First-principles data

Compound  Space group  Case  Theory  Remark  Result  experimental value
SSeW  -  isolated sheet, in-plane ε$_{xx}$ = ε$_{yy}$ = -1.5%  rSCAN  -  E(ε) − E(0) 7.934 meV per atom; average in-plane stress σ$_{2D}$ (+ tensile, − compressive) -2.754 N/m  -
Ba$_{4}$O$_{10}$PtTi$_{2}$  Cmce  under uniaxial strain of +2% in the [010] direction  GGA-PBE  doubtful  directionally averaged hole effective mass (harmonic mean) 2.513 m0  -
alpha-Ti  P6$_{3}$/mmc  [0001], [1$\bar{1}$00] shear strain component = +5.4%  r2SCAN meta-GGA  -  density of states within about 0.2 eV of the Fermi energy 0.946 states/eV per atom; average electron speed at the Fermi level 3.010 10⁵ m/s; E(ε) − E(0) 8.618 meV per atom; tangential stress 2.850 GPa  -
RuS$_{4}$V  P2$_{1}$/c  external pressure of 5 GPa  r2SCAN meta-GGA  -  largest atomic spin magnetic moment 2.359 Bohr magnetons  -
PtS$_{2}$Se$_{2}$Zr  P$\bar{3}$m1  -  PBE+D3(BJ)  -  D$_{calc}$ 6.833 g/cc; mean nearest-neighbour (NN) spacing 2.537 Å; unit-cell parameter a 3.634 Å; lattice constant c 10.80 Å; average distance from the Zr site to its 6 nearest neighbors 2.668 Å  -
BaEuHf2O6  P4/mmm  -  PET-OMat-S (machine-learned potential)  -  lowest ω$_{opt}$(Γ) (< 0 if imaginary) -65.76 cm-1  -
fcc H$_{2}$Sc  -  -  GGA-PBEsol  -  density of states within about 0.2 eV of the Fermi energy 0.233 states/eV per atom; average electron speed at the Fermi level 5.661 10⁵ m/s; isotropically averaged Drude plasma energy 4.785 eV; product of resistivity and electron mean free path, averaged over directions 12.40 10⁻¹⁶ Ω m²  -
BNi$_{3}$  Pnma  external pressure of 6 GPa  r2SCAN meta-GGA  -  calculated energy band gap 0.00 eV  BNi3 (Pnma) at ambient pressure: band gap = 0 eV (a metal, no gap)
tetragonal BaTiO3  P4mm  +1% uniaxial strain along [001], other dimensions held  MACE-MPA-0 (machine-learned potential)  without LO-TO splitting  ω$_{max}$(Γ) 570 cm-1  unstrained BaTiO3 (P4mm): highest zone-centre phonon = 519 cm⁻¹ (polycrystal, Raman)
ZrGeO4  I-4m2  at 6 GPa  rigid-ion Morse (force field)  doubtful: it relaxed to a cell whose proportions differ from the given one's by over 8%  volume per atom 12.0 Å³ per atom  ZrGeO4 (I41/a) at ambient pressure: volume = 10.41 Å³/atom (diffraction)
GeSi$_{2}$  Imma  external pressure of 1.5 GPa  PBE0@PBE  -  calculated direct gap E$_{g}$,dir 2.159 eV  -
6H-SZn  P6$_{3}$mc  initially P63mc, polymorph 2  PBE0@PBE  -  calculated direct gap E$_{g}$,dir 3.930 eV  band gap = 3.84 eV (6H)
beta-N$_{4}$Si$_{3}$  -  +1.5% biaxial strain parallel to (11$\bar{2}$0)  GFN1-xTB (tight binding)  -  calculated energy band gap 4.89 eV  unstrained N4Si3 (amorphous): band gap = 5.0 eV (approximate value)
As$_{2}$CaGaLi  P3m1  (0001) plane strained biaxially by -3.6%, remaining dimensions unchanged  r2SCAN meta-GGA  -  calculated direct gap E$_{g}$,dir 0.248 eV  -
perovskite CrLuO$_{3}$  -  external pressure of 9 GPa  r2SCAN meta-GGA  not the ground state  largest atomic spin magnetic moment 2.341 Bohr magnetons  CrLuO3 (Pnma) at ambient pressure: ordered moment = 2.51 μB (for Cr, 4.2 K)
Li3Ag  Fm-3m  -  GGA-PBE  without LO-TO splitting  ω$_{max}$(Γ) 351 cm-1  -
MoS$_{2}$Se$_{2}$W  P$\bar{6}$m2  -3% biaxial strain parallel to (0001)  GFN1-xTB (tight binding)  doubtful: it relaxed to a cell whose proportions differ from the given one's by over 8%  lowest ω$_{opt}$(Γ) (< 0 if imaginary) 28.39 cm-1  -
GaInS$_{2}$  R3m  -  PET-OMat-S+D3(BJ) (machine-learned potential)  -  single-crystal elastic constant C44 9.71 GPa; Poisson's ratio (Voigt–Reuss–Hill average) 0.252  -
Al$_{2}$NP  R3m  -3% biaxial strain parallel to (0001)  MACE-MPA-0 (machine-learned potential)  -  lowest ω$_{opt}$(Γ) (< 0 if imaginary) 149.3 cm-1  -
InAuO  P-42m  at 4 GPa  GGA-PBEsol  -  density of states within about 0.4 eV of the Fermi energy 0.215 states/eV per atom  -
AlGaN$_{2}$  P3m1  12% unlike-species pairs, P3m1 ordering  GGA-PBEsol  -  D$_{calc}$ 4.742 g/cc; mean nearest-neighbour (NN) spacing 1.912 Å; unit-cell parameter a 3.148 Å; lattice constant c 20.36 Å  -
N$_{2}$TaV  P$\bar{6}$  -  PET-OMAD-S (machine-learned potential)  -  lowest ω$_{opt}$(Γ) (< 0 if imaginary) 161.5 cm-1  -
Co$_{3}$Ir  P$\bar{6}$m2  -1% biaxial strain parallel to (0001)  WC  -  calculated energy band gap 0.00 eV  -
Cd$_{3}$Na$_{2}$Te$_{4}$  P$\bar{4}$3m  -  GGA-PBEsol  -  electron band mass 0.10 m0  -